Calculated properties

Crystal & Space group & Case & Method & Remark & Result & lab value \\
\hline
orthorhombic SnPbGe$_2$ & Pmn2$_1$, no. 31 & (100)-oriented surface, 4.4 Å thick film & DFT-LDA & - & ionization energy 4.87 eV & - \\
monoclinic ordered Ga$_{0.5}$Al$_{0.5}$N & Cm, no. 8 & (010)-oriented surface, 6.3 Å thick film & r2SCAN meta-GGA & - & electron affinity 3.45 eV & - \\
rhombohedral ordered Ga$_{0.8}$Al$_{0.2}$P$_{0.4}$As$_{0.6}$ & R3m, no. 160 & - & r2SCAN meta-GGA & doubtful: it includes the strain energy of another functional's geometry & energy of formation -0.51 eV/atom & - \\
orthorhombic chromium(III) oxychloride & Pmmn, no. 59 & freestanding sheet, 1 monolayer & HSE06 hybrid DFT & - & largest spin moment on one atom 2.910 μB & - \\
orthorhombic NaLi$_5$CdCl$_8$ & Immm, no. 71 & - & GGA-PBE & - & density 2.521 g/cm³; mean distance to the nearest neighbour 2.616 Å; lattice constant a 7.447 Å; lattice constant b 7.562 Å; lattice constant c 10.62 Å; mean distance from Na to its 6 nearest neighbours 2.735 Å & - \\
monoclinic Y$_2$Th$_6$P$_{15}$Cl & Cm, no. 8 & - & r2SCAN meta-GGA & - & lattice constant a 14.37 Å; lattice constant b 7.687 Å; lattice constant c 11.77 Å & - \\
cubic ordered CoAl$_{0.75}$Ga$_{0.25}$ & Im$\bar{3}$m, no. 229 & - & r2SCAN meta-GGA & - & longitudinal speed of sound in a polycrystal 7.206 km/s; transverse speed of sound in a polycrystal 4.215 km/s; elastic Debye temperature 619.9 K & - \\
2H-CuInO2 & P63/mmc & (11-20) surface, 8.4 Å film & LDA+U & - & ionization energy 5.16 eV & - \\
CuAl2-type chromium diantimonide & I4/mcm, no. 140 & germanium substitutional on antimony (Ge$_\text{Sb}$), 1/16 substitution & GGA-PBE & - & density of states within about 0.4 eV of the Fermi level 0.687 states/eV per atom; spin polarisation near the Fermi level 22.68 %; net spin moment of the cell 15.74 μB; largest spin moment on one atom 2.167 μB & - \\
monoclinic ordered Sn$_{0.75}$Si$_{0.25}$O$_2$ & P2, no. 3 & - & GGA-PBEsol & doubtful & hole mass (harmonic mean over directions) 2.268 m_e & - \\
γ-Ba$_4$Ta$_2$O$_9$ & P6$_3$/m, no. 176 & neutral missing barium atom (V$_\text{Ba}$) (site 2 of 3), cell size N$_{atoms}$ = 30 & GGA-PBEsol & - & calculated widest gap near the Fermi level 3.912 eV; calculated gap between filled and empty levels 0.000 eV & - \\
monoclinic ordered Ta$_{0.75}$Nb$_{0.25}$As$_{0.25}$P$_{0.75}$ & Cm, no. 8 & - & PET-OMat-S (machine-learned potential) & - & energy of formation -0.84 eV/atom & - \\
trigonal ordered Bi$_2$Te$_{0.25}$Se$_{0.75}$ & P3m1, no. 156 & antimony substitutional on bismuth (Sb$_\text{Bi}$) (site 6 of 8), 1/32 substitution & PET-OMat-S (machine-learned potential) & doubtful: it includes the strain energy of another functional's geometry & substitution energy -0.07 eV & - \\
3C-SiC & F-43m & (110) surface, 9.3 Å film, hydrogen-capped & HSE06@PBE & - & ionization energy 5.69 eV & - \\
ZrSnS4 & P2/m & sheet, 1 layer & PBE+D3(BJ) & - & energy of formation -0.94 eV/atom & - \\
AlIn$_4$GaTe$_3$Se$_3$ & - & freestanding sheet & GGA-PBEsol & - & energy of mixing from In5GaTe3Se3 and Al5GaTe3Se3 as such sheets -0.045 meV/atom & - \\
orthorhombic Pt$_5$NiSi$_3$ & Amm2, no. 38 & (010)-oriented surface, 22.5 Å thick film & GGA-PBE & doubtful: it includes the strain energy of another functional's geometry & surface energy 1.39 J/m2 & - \\
FePSe3 & R-3 & - & PBE+D3(BJ) & doubtful & volume 18.7 Å³/atom & FePSe3 (R3): volume = 22.43 Å³/atom (diffraction) \\
hexagonal ordered W$_{0.5}$Mo$_{0.5}$OS & P$\bar{6}$m2, no. 187 & aluminum substitutional on molybdenum (Al$_\text{Mo}$), biaxially strained by -1% in the ordered crystal's own (0001) plane, 1 out of 4 & GGA-PBEsol & doubtful & density of states within about 0.4 eV of the Fermi level 0.276 states/eV per atom & - \\
rhombohedral ordered Sn$_{0.25}$Si$_{0.75}$ & R3m, no. 160 & (11$\bar{2}$0)-oriented surface, H-passivated thin film, t = 8.1 Å & GGA-PBE & - & ionization energy 4.67 eV & - \\
orthorhombic tin monosulfide & Pnma, no. 62 & (110)-oriented surface, 3.8 Å thick film & HSE06@PBE & - & calculated smallest direct gap 1.611 eV & bulk SnS (alpha-SnS, orthorhombic Pnma): smallest direct gap = 1.39 eV (single crystal, 27 K, spectroscopic ellipsometry) \\
WMoB4 & P-3m1 & neutral B vacancy (site 3 of 4), 48-atom cell, from the pure elements & PET-OMAD-S (machine-learned potential) & - & defect formation energy 2.59 eV & - \\
orthorhombic distrontium cuprate & Immm, no. 71 & (010)-oriented surface, 5.9 Å thick film & GGA-PBEsol & - & mean distance to the nearest neighbour 2.098 Å; distance between the film's outermost nuclei 3.948 Å; shortest distance between two atoms 1.886 Å & - \\
rhombohedral La$_2$TiBiO$_6$ & R3, no. 146 & zirconium substitutional on titanium (Zr$_\text{Ti}$), 1/4 substitution & RPBE & - & net spin moment of the cell 4 μB; largest spin moment on one atom 0.524 μB & - \\
orthorhombic GaAlNP & Pmm2, no. 25 & neutral missing phosphorus atom (V$_\text{P}$), -0.5% equibiaxial strain parallel to (001) ({001} of the underlying tetragonal lattice), 32-atom simulation cell, pure elements as reservoirs & DFT-LDA & doubtful: it includes the strain energy of another functional's geometry & defect formation energy 1.57 eV & - \\
trigonal TaMoSe$_3$Te & P3m1, no. 156 & - & DFT-LDA & doubtful & density of states within about 0.4 eV of the Fermi level 0.439 states/eV per atom & - \\
monoclinic ordered Hf$_{0.25}$Zr$_{0.5}$Ti$_{0.25}$Si & Pm, no. 6 & - & r2SCAN meta-GGA & - & energy of formation -0.89 eV/atom & - \\
alpha-Sr2VO4 & I4/mmm & - & GGA-PBEsol & - & net moment 0.12 μB/atom & - \\
L12 PtNi$_3$ & - & - & GGA-PBE & - & density of states within about 0.4 eV of the Fermi level 1.517 states/eV per atom; spin polarisation near the Fermi level -55.03 %; largest spin moment on one atom 0.726 μB & - \\
ZrTi2NbB8 & Cmmm & - & GGA-PBE & - & energy of formation -0.96 eV/atom & - \\
Cd2SSe & P3m1 & (11-20) surface, 8.4 Å film & HSE06 hybrid DFT & - & calculated band gap 2.73 eV & - \\
orthorhombic TiVO$_4$ & Cmmm, no. 65 & (010)-oriented surface, 9.9 Å thick film & GGA-PBE & - & surface energy 0.36 J/m2 & - \\